At the DFT (r2SCAN) level, PtSe in P4$_2$/mmc, #131 shows a lattice contribution to the thermal conductivity along a at 300 K (Boltzmann transport, r2SCAN functional) of 39.62 W/mK, a phonon thermal conductivity along b at 300 K from r²SCAN Boltzmann transport calculations of 39.62 W/mK, a c-axis lattice thermal conductivity at 300 K from the Boltzmann transport equation with r2SCAN of 34.49 W/mK, a phonon mean free path at 50% cumulative lattice thermal conductivity at 300 K (BTE, r2SCAN) of 180.0 nm, an average lattice thermal conductivity κ$_L$ at 300 K without isotope scattering (Boltzmann transport equation, r2SCAN) of 38.91 W/mK and a 4ph share of heat-carrying phonon scattering at T = 300 K in r2SCAN of 9 %.
At the DFT (r2SCAN) level, hexagonal alpha-Al$_2$S$_3$ shows a lattice contribution to the thermal conductivity along a at 300 K (Boltzmann transport, r2SCAN functional) of 8.17 W/mK, a phonon thermal conductivity along b at 300 K from r²SCAN Boltzmann transport calculations of 8.17 W/mK, a c-axis lattice thermal conductivity at 300 K from the Boltzmann transport equation with r2SCAN of 6.87 W/mK, a phonon mean free path at 50% cumulative lattice thermal conductivity at 300 K (BTE, r2SCAN) of 104.7 nm, an average lattice thermal conductivity κ$_L$ at 300 K without isotope scattering (Boltzmann transport equation, r2SCAN) of 7.86 W/mK and a four-phonon contribution to the total scattering rate of heat-carrying phonons at 300 K (BTE, r2SCAN) of 9.1 %.
According to r²SCAN+rVV10, Cs$_4$Zn$_2$SnGeTe$_8$ in F222, #22 has a lattice contribution to the thermal conductivity along a at 300 K (Boltzmann transport, r2SCAN functional) of 0.71 W/mK, a phonon thermal conductivity along b at 300 K from r²SCAN Boltzmann transport calculations of 0.30 W/mK, a c-axis lattice thermal conductivity at 300 K from the Boltzmann transport equation with r2SCAN of 0.29 W/mK, a phonon mean free path at 50% cumulative lattice thermal conductivity at 300 K (BTE, r2SCAN) of 7.3 nm, an average lattice thermal conductivity κ$_L$ at 300 K without isotope scattering (Boltzmann transport equation, r2SCAN) of 0.44 W/mK and a four-phonon contribution to the total scattering rate of heat-carrying phonons at 300 K (BTE, r2SCAN) of 14.6 %.
According to DFT (r2SCAN), Ga$_2$Si$_2$O$_7$ in P2$_1$/c, #14 has a lattice contribution to the thermal conductivity along a at 300 K (Boltzmann transport, r2SCAN functional) of 10.68 W/mK, a phonon thermal conductivity along b at 300 K from r²SCAN Boltzmann transport calculations of 10.44 W/mK, a c-axis lattice thermal conductivity at 300 K from the Boltzmann transport equation with r2SCAN of 8.98 W/mK, a phonon mean free path at 50% cumulative lattice thermal conductivity at 300 K (BTE, r2SCAN) of 75.1 nm, an average lattice thermal conductivity κ$_L$ at 300 K without isotope scattering (Boltzmann transport equation, r2SCAN) of 10.24 W/mK and a four-phonon contribution to the total scattering rate of heat-carrying phonons at 300 K (BTE, r2SCAN) of 6.3 %.
According to DFT (r2SCAN), KDyF$_4$ in P4/mmm, #123 has a lattice contribution to the thermal conductivity along a at 300 K (Boltzmann transport, r2SCAN functional) of 6.49 W/mK, a phonon thermal conductivity along b at 300 K from r²SCAN Boltzmann transport calculations of 6.49 W/mK, a c-axis lattice thermal conductivity at 300 K from the Boltzmann transport equation with r2SCAN of 2.92 W/mK, a phonon mean free path at 50% cumulative lattice thermal conductivity at 300 K (BTE, r2SCAN) of 15.5 nm, an average lattice thermal conductivity κ$_L$ at 300 K without isotope scattering (Boltzmann transport equation, r2SCAN) of 5.31 W/mK and a four-phonon contribution to the total scattering rate of heat-carrying phonons at 300 K (BTE, r2SCAN) of 7.0 %.
At the DFT (r2SCAN) level, ZnSnO2 in C2/m shows a lattice contribution to the thermal conductivity along a at 300 K (Boltzmann transport, r2SCAN functional) of 0.84 W/mK, a phonon thermal conductivity along b at 300 K from r²SCAN Boltzmann transport calculations of 3.32 W/mK, a c-axis lattice thermal conductivity at 300 K from the Boltzmann transport equation with r2SCAN of 1.27 W/mK, a phonon mean free path at 50% cumulative lattice thermal conductivity at 300 K (BTE, r2SCAN) of 8.7 nm, an average lattice thermal conductivity κ$_L$ at 300 K without isotope scattering (Boltzmann transport equation, r2SCAN) of 2.05 W/mK and a four-phonon contribution to the total scattering rate of heat-carrying phonons at 300 K (BTE, r2SCAN) of 23.4 %.
At the DFT (r2SCAN) level, Ca2Ti3O8 in C2/m shows a lattice contribution to the thermal conductivity along a at 300 K (Boltzmann transport, r2SCAN functional) of 2.93 W/mK, a phonon thermal conductivity along b at 300 K from r²SCAN Boltzmann transport calculations of 3.11 W/mK, a c-axis lattice thermal conductivity at 300 K from the Boltzmann transport equation with r2SCAN of 3.66 W/mK, a phonon mean free path at 50% cumulative lattice thermal conductivity at 300 K (BTE, r2SCAN) of 22.4 nm, an average lattice thermal conductivity κ$_L$ at 300 K without isotope scattering (Boltzmann transport equation, r2SCAN) of 3.19 W/mK and a four-phonon contribution to the total scattering rate of heat-carrying phonons at 300 K (BTE, r2SCAN) of 18.7 %.
At the r²SCAN+rVV10 level, SnGeTe2 in Pmc21 shows a lattice contribution to the thermal conductivity along a at 300 K (Boltzmann transport, r2SCAN functional) of 2.77 W/mK, a phonon thermal conductivity along b at 300 K from r²SCAN Boltzmann transport calculations of 1.35 W/mK, a c-axis lattice thermal conductivity at 300 K from the Boltzmann transport equation with r2SCAN of 0.72 W/mK, a phonon mean free path at 50% cumulative lattice thermal conductivity at 300 K (BTE, r2SCAN) of 11.8 nm, an average lattice thermal conductivity κ$_L$ at 300 K without isotope scattering (Boltzmann transport equation, r2SCAN) of 1.65 W/mK and a four-phonon contribution to the total scattering rate of heat-carrying phonons at 300 K (BTE, r2SCAN) of 17.8 %.
At the DFT (r2SCAN) level, BaGeSi in P2$_1$/m, #11 shows a lattice contribution to the thermal conductivity along a at 300 K (Boltzmann transport, r2SCAN functional) of 1.03 W/mK, a phonon thermal conductivity along b at 300 K from r²SCAN Boltzmann transport calculations of 1.27 W/mK, a c-axis lattice thermal conductivity at 300 K from the Boltzmann transport equation with r2SCAN of 1.08 W/mK, a phonon mean free path at 50% cumulative lattice thermal conductivity at 300 K (BTE, r2SCAN) of 28.5 nm, an average lattice thermal conductivity κ$_L$ at 300 K without isotope scattering (Boltzmann transport equation, r2SCAN) of 1.13 W/mK and a four-phonon contribution to the total scattering rate of heat-carrying phonons at 300 K (BTE, r2SCAN) of 6.8 %.
At the r²SCAN+rVV10 level, Sc$_2$TeSe$_2$ in Immm, #71 shows a lattice contribution to the thermal conductivity along a at 300 K (Boltzmann transport, r2SCAN functional) of 7.40 W/mK, a phonon thermal conductivity along b at 300 K from r²SCAN Boltzmann transport calculations of 7.60 W/mK, a c-axis lattice thermal conductivity at 300 K from the Boltzmann transport equation with r2SCAN of 4.40 W/mK, a phonon mean free path at 50% cumulative lattice thermal conductivity at 300 K (BTE, r2SCAN) of 27.9 nm, an average lattice thermal conductivity κ$_L$ at 300 K without isotope scattering (Boltzmann transport equation, r2SCAN) of 6.57 W/mK and a four-phonon contribution to the total scattering rate of heat-carrying phonons at 300 K (BTE, r2SCAN) of 14.8 %.
According to DFT (r2SCAN), Sr$_2$Pd$_3$O$_8$ in R$\bar{3}$m, #166 has a lattice contribution to the thermal conductivity along a at 300 K (Boltzmann transport, r2SCAN functional) of 21.18 W/mK, a phonon thermal conductivity along b at 300 K from r²SCAN Boltzmann transport calculations of 21.18 W/mK, a c-axis lattice thermal conductivity at 300 K from the Boltzmann transport equation with r2SCAN of 15.14 W/mK, a phonon mean free path at 50% cumulative lattice thermal conductivity at 300 K (BTE, r2SCAN) of 71.9 nm, an average lattice thermal conductivity κ$_L$ at 300 K without isotope scattering (Boltzmann transport equation, r2SCAN) of 19.52 W/mK and a four-phonon contribution to the total scattering rate of heat-carrying phonons at 300 K (BTE, r2SCAN) of 2.9 %.
According to DFT (r2SCAN), AlSb in P6$_3$mc, #186 has a lattice contribution to the thermal conductivity along a at 300 K (Boltzmann transport, r2SCAN functional) of 50.90 W/mK, a phonon thermal conductivity along b at 300 K from r²SCAN Boltzmann transport calculations of 50.90 W/mK, a c-axis lattice thermal conductivity at 300 K from the Boltzmann transport equation with r2SCAN of 42.99 W/mK, a phonon mean free path at 50% cumulative lattice thermal conductivity at 300 K (BTE, r2SCAN) of 331.1 nm, an average lattice thermal conductivity κ$_L$ at 300 K without isotope scattering (Boltzmann transport equation, r2SCAN) of 50.71 W/mK and a four-phonon contribution to the total scattering rate of heat-carrying phonons at 300 K (BTE, r2SCAN) of 23.0 %. When AlSb (F-43m) is measured, the thermal conductivity is 56 W/(m K) (300 K). When AlSb (cubic, F-43m) is measured, the thermal conductivity is 0.57 W/(cm K) (300 K).